Simulation summary

Mg3Zn3Al4N8 in C2, No. 5, +3% [010] uniaxial strain by HSE06@PBE → calculated smallest direct gap 3.296 eV
ordered Ga0.5Al0.5As in P3m1, No. 156, ε_biax = +3% in the (0001) plane by WC → calculated smallest direct gap 0.310 eV
titanium(IV) oxide (TiO2) in Pnma, No. 62 by r²SCAN → calculated smallest direct gap 3.615 eV [observed: TiO2 (anatase, I41/amd): smallest direct gap = 3.98 eV (experiment quoted from earlier work)]
ordered Si0.25Ge0.75O2 in C2, No. 5, -2% [010] uniaxial strain by HSE → calculated smallest direct gap 5.803 eV